Simulation summary

crystal  space group  system  experiment  theory  result
Mo3Cr  Pm-3n  -  -  DFT (PBEsol)  bulk modulus B 275 GPa
monoclinic ordered In₁.₅Ga₀.₅NSb  C2/m, no. 12  -  -  DFT (PBEsol)  density of states N(E) averaged over approximately EF ± 0.2 eV 0.222 states/eV per atom
tetragonal CuZn₂  P4/nmm, no. 129  -  CuZn2 (danbaite, cubic): density 7.36 g/cm³ (calculated from cell, X-ray)  DFT (PBEsol)  density 8.317 g/cm³; average nearest-neighbor distance 2.555 angstrom; unit-cell parameter a 2.765 angstrom; lattice parameter c 10.15 angstrom; average first-shell bond length around the Zn site 2.693 angstrom
V2WMo  Fm-3m  on the lattice of Ta2WMo  -  PBEsol+DMFT  largest screened d-shell local moment in the paramagnetic phase 0.203 Bohr magnetons; instantaneous d-shell moment (maximum over sites) 1.848 Bohr magnetons; quasiparticle mass renormalisation 1.185
monoclinic CoGeSi  P2₁/m, no. 11  -  -  PBEsol+DMFT  largest screened d-shell local moment in the paramagnetic phase 0.041 Bohr magnetons; instantaneous d-shell moment (maximum over sites) 1.307 Bohr magnetons; quasiparticle mass renormalisation 1.165
BaIn2P2  R-3m  -  -  DFT (PBEsol)  G_VRH 32.61 GPa; E_VRH 81.25 GPa; elastic constant C11 101.8 GPa; elastic constant C12 23.83 GPa; elastic constant C13 32.03 GPa; elastic constant C33 100.1 GPa
rhombohedral Ta₂Ba₃O₈  R-3m, no. 166  -  -  DFT (PBEsol)  G_VRH 25.50 GPa; E_VRH 68.73 GPa; elastic constant C11 96.54 GPa; elastic constant C12 43.59 GPa; elastic constant C13 64.29 GPa
orthorhombic AgAu₃  Pmm2, no. 25  at 3 gigapascals  -  DFT (PBEsol)  density of states N(E) averaged over approximately EF ± 0.2 eV 0.332 states/eV per atom; average Fermi velocity 9.988 10⁵ m/s
tetragonal Ni₂CoFe  P4/mmm, no. 123  -  -  PBEsol+DMFT  largest screened d-shell local moment in the paramagnetic phase 2.314 Bohr magnetons; instantaneous d-shell moment (maximum over sites) 2.620 Bohr magnetons
tetragonal Mg₂PdY₃  P4/mmm, no. 123  -  -  mBEEF  ΔHf -0.42 eV atom⁻¹
monoclinic Pd₃Ti₂  C2/m, no. 12  -  Pd3Ti2 (Cmcm): volume 15.33 Å³/atom (diffraction)  DFT (PBEsol)  volume 14.9 Å³/atom
tetragonal GaCo₂Nb₂Sb  I-42d, no. 122  -  -  PET-OMat-S (machine-learned potential)  G_VRH 78.17 GPa; E_VRH 202.2 GPa; elastic constant C11 291.6 GPa; elastic constant C12 101.5 GPa; elastic constant C13 99.06 GPa; elastic constant C33 284.8 GPa